PtIrCo₂Cr₄ [Pmmn] was studied in DFT (LDA), where its modulus of rigidity (G) equals 150 GPa and its Young's modulus equals 390 GPa.
Within DFT-r2SCAN, Ni7Zn4Te2 [P4mm] is found to have a modulus of rigidity (G) of 50 GPa and a Young's modulus of 131 GPa.
cubic FeBaO₃ was studied in r2SCAN+U, where its modulus of rigidity (G) equals 94 GPa and its Young's modulus equals 234 GPa.
Within DFT-r2SCAN, MoTi₃N₄ [I4/mmm] is found to have a modulus of rigidity (G) of 164 GPa and a Young's modulus of 418 GPa.
Within DFT-r2SCAN, ReTi₂ [I4/mmm] is found to have a modulus of rigidity (G) of 71 GPa and a Young's modulus of 187 GPa.
FeHf(BO3)2 [P-1] was studied in r2SCAN+U, where its modulus of rigidity (G) equals 57 GPa and its Young's modulus equals 152 GPa.
Sn3O4 [P21/c] was studied in DFT-r2SCAN, where its modulus of rigidity (G) equals 29 GPa and its Young's modulus equals 68 GPa.
GaNi₂Co₃ [C2/m] was studied in DFT-r2SCAN, where its modulus of rigidity (G) equals 77 GPa and its Young's modulus equals 205 GPa.
Al₁₅Lu₁₇O₄₈ [P1̄] was studied in DFT-r2SCAN, where its modulus of rigidity (G) equals 120 GPa and its Young's modulus equals 305 GPa.
Pt₅TiSi [P4/mmm] was studied in DFT (LDA), where its modulus of rigidity (G) equals 114 GPa and its Young's modulus equals 298 GPa.
Within r2SCAN+U, WCr₂O₆ [Pbcn] is found to have a modulus of rigidity (G) of 120 GPa and a Young's modulus of 305 GPa.
Within r2SCAN+U, pyrochlore cadmium pyrotantalate is found to have a modulus of rigidity (G) of 94 GPa and a Young's modulus of 239 GPa.
aluminum telluride [Cmc2₁] was studied in DFT-r2SCAN, where its modulus of rigidity (G) equals 17 GPa and its Young's modulus equals 42 GPa.
Within DFT-r2SCAN, Ti4Ni11Pt [C2/m] is found to have a modulus of rigidity (G) of 107 GPa and a Young's modulus of 276 GPa.
Within DFT-r2SCAN, CaSb6O4(PO4)4 [P-1] is found to have a modulus of rigidity (G) of 28 GPa and a Young's modulus of 69 GPa.
Rh2BiTe [P-6m2] was studied in DFT-r2SCAN, where its modulus of rigidity (G) equals 41 GPa and its Young's modulus equals 112 GPa.
Sn₂MgCaN₄ [R3̄m] was studied in r2SCAN+rVV10, where its modulus of rigidity (G) equals 118 GPa and its Young's modulus equals 288 GPa.
When Sm2Zr2O7 (Fd-3m) is measured, the shear modulus is 91 GPa (ultrasonic pulse-echo) and the Young's modulus is 231 GPa (powder). Within DFT-r2SCAN, Sm2Zr2O7 [Fd-3m] is found to have a modulus of rigidity (G) of 96 GPa and a Young's modulus of 245 GPa.
Within DFT-r2SCAN, Sc₂BiO₂ [I4/mmm] is found to have a modulus of rigidity (G) of 36 GPa and a Young's modulus of 94 GPa.
Bi4Ge3O12 [I-43d] was studied in DFT-PBEsol, where its modulus of rigidity (G) equals 43 GPa and its Young's modulus equals 103 GPa.
TaRe2 [I4/mmm] was studied in DFT-r2SCAN, where its modulus of rigidity (G) equals 155 GPa and its Young's modulus equals 401 GPa.
W3Ni12Ge [P4/mmm] was studied in DFT-r2SCAN, where its modulus of rigidity (G) equals 104 GPa and its Young's modulus equals 274 GPa.
Within r2SCAN+U, LiNbO3-type lead nickelate is found to have a modulus of rigidity (G) of 69 GPa and a Young's modulus of 180 GPa.
Ta4MoC5 [P63/mmc] was studied in DFT-r2SCAN, where its modulus of rigidity (G) equals 211 GPa and its Young's modulus equals 524 GPa.
Within DFT-r2SCAN, TaTiLaO₆ [P3̄1m] is found to have a modulus of rigidity (G) of 50 GPa and a Young's modulus of 132 GPa.
CrMn₂CuO₆ [C2/m] was studied in DFT-r2SCAN, where its modulus of rigidity (G) equals 34 GPa and its Young's modulus equals 91 GPa.
CuLuO₃ [Pnma] was studied in r2SCAN+U, where its modulus of rigidity (G) equals 70 GPa and its Young's modulus equals 183 GPa.
Within DFT-r2SCAN, Hf₂ScLiS₆ [P3̄1m] is found to have a modulus of rigidity (G) of 24 GPa and a Young's modulus of 58 GPa.
Within r2SCAN+rVV10, Pt₂NiS₆ [P3̄1m] is found to have a modulus of rigidity (G) of 31 GPa and a Young's modulus of 75 GPa.
HfCoRu2Al2 [P-3m1] was studied in DFT-r2SCAN, where its modulus of rigidity (G) equals 100 GPa and its Young's modulus equals 257 GPa.
CdZnIn4Se4S4 [P-4] was studied in r2SCAN+rVV10, where its modulus of rigidity (G) equals 18 GPa and its Young's modulus equals 47 GPa.
RbNi6In3Sb2 [P-3m1] was studied in r2SCAN+rVV10, where its modulus of rigidity (G) equals 22 GPa and its Young's modulus equals 57 GPa.